{"formula": "Cr1 Li1 Na1 O4", "sg": "Cmcm", "xc": "optB88-vdW", "harmonic mean of the directional hole effective masses [m0]": 2.941}
{"formula": "MgBe2N2", "sg": "P-3m1", "xc": "PET-MAD-S 1.6 (machine-learned potential)", "enthalpy of formation [eV per atom]": -1.23}
{"formula": "Pd1 Si4", "sg": "Ccce", "xc": "DFT-LDA", "calculated band gap E_g [eV]": 0.00}
{"formula": "barium indate (Ba₂In₂O₅)", "sg": "I4/mmm", "xc": "MACE-MPA-0 (machine-learned potential)", "atomic volume [A^3/atom]": 17.9, "expt.": "Ba2In2O5 (Ima2): volume = 16.97 Å³/atom (diffraction)"}